| formula | space group | case | method | remark | result | observed |
|---|---|---|---|---|---|---|
| Pt$_{3}$Ti$_{2}$ZrSi$_{3}$ | P3m1, no. 156 | +2% biaxial strain parallel to (0001) | r²SCAN | - | lowest optical-branch frequency at the BZ center (negative for an imaginary mode) 72.78 cm⁻¹; direction-averaged optical dielectric constant 16.30; long-wavelength refractive index n$_{∞}$ averaged over polarisation directions 4.037 | - |
| AlTa$_{3}$C$_{2}$ | P6$_{3}$/mmc, no. 194 | - | r²SCAN | - | unit-cell parameter a 3.087 angstrom; c-axis lattice parameter 19.20 angstrom; crystallographic density D$_{x}$ 12.44 g/cm^3; average nearest-neighbour interatomic distance 2.301 angstrom; smallest first-neighbour distance of carbon 2.187 angstrom; distance from C to its farthest first-shell neighbor 2.212 angstrom | a = 3.09, c = 19.135 Å (293 K, diffraction), density 12.2 g/cm³ (theoretical density from lattice parameters) |
| Ca$_{2}$GeSe$_{3}$ | P$\bar{3}$m1, no. 164 | - | r²SCAN | - | CBM effective mass 0.27 m0 | - |
| SnMg$_{2}$GeN$_{4}$ | Pc, no. 7 | - | r2SCAN+D3(BJ)-ATM | doubtful: it includes the strain energy of another functional's geometry | E$_{f}$ -0.66 eV/atom | - |
| AlPtPd$_{2}$ | P4/mmm, no. 123 | - | GGA-PBEsol | - | single-crystal elastic constant C13 191.0 GPa; single-crystal elastic constant C33 250.1 GPa; single-crystal elastic constant C44 103.1 GPa; Poisson's ratio ν$_{H}$ in the Hill approximation 0.356; v$_{L}$ (polycrystal) 4.855 km/s; polycrystalline transverse sound velocity 2.298 km/s | - |
| hafnon (HfSiO$_{4}$) | - | under 10 GPa | WC | - | calculated minimum direct band gap 5.892 eV | - |
| Sn$_{2}$Pt$_{3}$Sr | P6/mmm, no. 191 | - | r²SCAN | without LO-TO splitting | top zone-centre optical mode 199 cm⁻¹ | - |
| TiZrSi | I4/mmm, no. 139 | - | MACE-MPA-0 (machine-learned potential) | - | cell volume per atom 17.7 Å^3/atom | - |
| IrTi$_{5}$ | Cmmm, no. 65 | - | HSE | - | E$_{f}$ -0.39 eV/atom | - |
| VW$_{2}$Si$_{2}$Ge | Cmmm, no. 65 | - | SG4 | - | E$_{f}$ 0.00 eV/atom | - |
| HgNa$_{2}$SiS$_{3}$Se | Cm, no. 8 | at the lattice parameters of Ag$_{2}$HgSiS$_{3}$Se | evGW0@PBEsol | - | calculated band-gap energy 2.57 eV | - |
| RhKS$_{2}$ | R$\bar{3}$m, no. 166 | - | PET-OMat-S (machine-learned potential) | - | lowest optical-branch frequency at the BZ center (negative for an imaginary mode) -89.87 cm⁻¹ | - |
| Pb2Sn2SeSTe2 | Pm | - | HSE | - | cell volume per atom 30.4 Å^3/atom | - |
| NiZr$_{2}$Sb | Amm2, no. 38 | - | GGA-PBEsol | without LO-TO splitting | top zone-centre optical mode 240 cm⁻¹ | - |
| Au$_{2}$Cs$_{3}$I | Immm, no. 71 | -3% uniaxial deformation along [001] | GGA-PBEsol | - | lowest optical-branch frequency at the BZ center (negative for an imaginary mode) 24.48 cm⁻¹ | - |
| LuK$_{3}$BrCl$_{5}$ | P1, no. 1 | - | r²SCAN | doubtful | directionally averaged hole effective mass (harmonic mean) 2.912 m0 | - |
| Mg2PbGeAs4 | I-4 | - | r²SCAN | - | calculated minimum direct band gap 0.669 eV | - |
| GeI$_{2}$ | R$\bar{3}$m, no. 166 | - | vdW-DF3-opt2 | - | cell volume per atom 35.6 Å^3/atom | GeI2 (P-6m2): volume 32.94 Å³/atom (diffraction) |
| HfSSe | P6$_{3}$mc, no. 186 | - | LDA | - | cell volume per atom 22.5 Å^3/atom | - |
| Mg2Zn2SnSiO8 | C2/m | - | rigid-ion Morse (force field) | without LO-TO splitting | top zone-centre optical mode 833 cm⁻¹ | - |
| 1T-PtSe$_{2}$ | P$\bar{3}$m1, no. 164 | +1% uniaxial deformation along [11$\bar{2}$0] | r2SCAN+D3(BJ) | without LO-TO splitting | top zone-centre optical mode 227 cm⁻¹ | - |
| AlGa$_{2}$InSb$_{4}$ | R3m, no. 160 | - | HSE | - | calculated band-gap energy 0.61 eV | - |
| NaScRuH6 | F-43m | - | PET-OMAD-S (machine-learned potential) | - | cell volume per atom 8.4 Å^3/atom | - |
| Au$_{3}$Na$_{2}$KSbP | R3m, no. 160 | ε$_{biax}$ = +1.6% in the (0001) plane, all other strains zero | GGA-PBEsol | - | ΔE vs. the undeformed cell 2.727 meV atom⁻¹; avg. in-plane stress (+ = tension) 1.076 GPa | - |
| Zr$_{4}$Ti$_{3}$HfN$_{2}$ | Fmmm, no. 69 | - | LDA | - | calculated band-gap energy 0.00 eV | - |
| Pb4ZnCuO6 | C2/m | - | GGA-PBEsol | - | E$_{f}$ -0.91 eV/atom | - |
| Al$_{3}$PtTi$_{2}$ | Cmmm, no. 65 | - | LDA | - | E$_{f}$ -0.68 eV/atom | - |
| CuPtMoTi | Pmmm, no. 47 | - | r²SCAN | - | cell volume per atom 14.4 Å^3/atom | - |
| Zr$_{4}$N | Pm$\bar{3}$m, no. 221 | - | PET-OMat-S (machine-learned potential) | - | lowest optical-branch frequency at the BZ center (negative for an imaginary mode) 152.3 cm⁻¹ | - |
| CoNi4 | Immm | - | MEAM (force field) | - | lowest optical-branch frequency at the BZ center (negative for an imaginary mode) 137.6 cm⁻¹ | - |
| CTiV | P$\bar{3}$m1, no. 164 | (2,2) superlattice | r²SCAN | - | E$_{f}$ -0.65 eV/atom | - |
| ZrSi$_{2}$C$_{3}$ | Imm2, no. 44 | - | PET-OMat-S (machine-learned potential) | - | lowest optical-branch frequency at the BZ center (negative for an imaginary mode) 182.0 cm⁻¹ | - |